DFT results

Sn2PbS2I2 in C2/m was studied in r²SCAN, where its Pb–neighbour distance averaged over the 3 closest atoms equals 2.989 Å and its Sn–neighbour distance averaged over the 3 closest atoms equals 2.799 Å.

Within OFR2, Hf3TaO in Pm-3m is found to have a mean atomic volume of 17.0 Å³/atom.

Within r²SCAN, Pb3S2Se in P-3m1 is found to have a formation energy from the elements of -0.69 eV/atom.

CdZn3Se3Te in Pmm2 (+2.4% uniaxial strain along [010]) was studied in HISS+SOC, where its computed Eg^dir equals 1.946 eV, its E_strained − E_unstrained equals 3.171 meV per atom and its σ_uniaxial (tensile > 0) equals 1.648 GPa.

Within GGA-PBEsol, LaAs2 in P21/m is found to have a mean atomic volume of 23.5 Å³/atom. In experiments on LaAs2 (Cc), the volume is 24.90 Å³/atom (295 K, diffraction).

Within HSE, NbRuAl2 in P4/mmm is found to have a density of states N(E) averaged over approximately EF ± 0.2 eV of 0.322 states/eV per atom, an avg. Fermi velocity vF of 6.056 10⁵ m/s, an isotropic shear modulus μ (Hill approximation) of 110.8 GPa, a VRH Young's modulus of 276.3 GPa, a c11 of 349.8 GPa and a c12 of 103.8 GPa.

Within HSE, SrMgSb in I4/mmm (under 2 GPa pressure) is found to have a mean atomic volume of 28.3 Å³/atom.

Cu3Sc3SiSe8 in P-4 (-2.4% biaxial strain parallel to (001)) was studied in r²SCAN, where its lowest zone-center optical phonon frequency (negative if imaginary) equals 33.45 cm⁻¹.

BeCdZnS3 in Cm was studied in GGA-PBEsol, where its εs equals 9.1.

MgCdZn2Te4 in P-42m was studied in GGA-PBEsol, where its bulk elastic modulus equals 44 GPa.

Within mBEEF, TiTe2S in P21/m is found to have a density of states N(E) averaged over approximately EF ± 0.2 eV of 0.247 states/eV per atom.

Within r²SCAN+rVV10, MgCd3S2Se2 in R3m is found to have a formation energy from the elements of -0.97 eV/atom.

Within SCAN+rVV10, Mn2InGa in P4/mmm (remark: doubtful) is found to have a formation energy from the elements of -0.06 eV/atom.

Ba2MnTeO6 in Fm-3m (-0.75% biaxial strain in the (001) plane) was studied in GGA-PBEsol (remark: not the ground state), where its lowest zone-center optical phonon frequency (negative if imaginary) equals 96.72 cm⁻¹.

TaCu2Al in P4/mmm was studied in PET-OMAD-S (machine-learned potential), where its isotropic shear modulus μ (Hill approximation) equals 62.36 GPa, its VRH Young's modulus equals 164.3 GPa, its c11 equals 202.1 GPa, its c12 equals 131.3 GPa, its c13 equals 126.7 GPa and its c33 equals 179.7 GPa.

Within PET-OMat-S (machine-learned potential), NiAu2In4 in R-3m (with the lattice vectors of PdAu2In4) (remark: without LO-TO splitting) is found to have a highest optical phonon frequency at Γ of 187 cm⁻¹.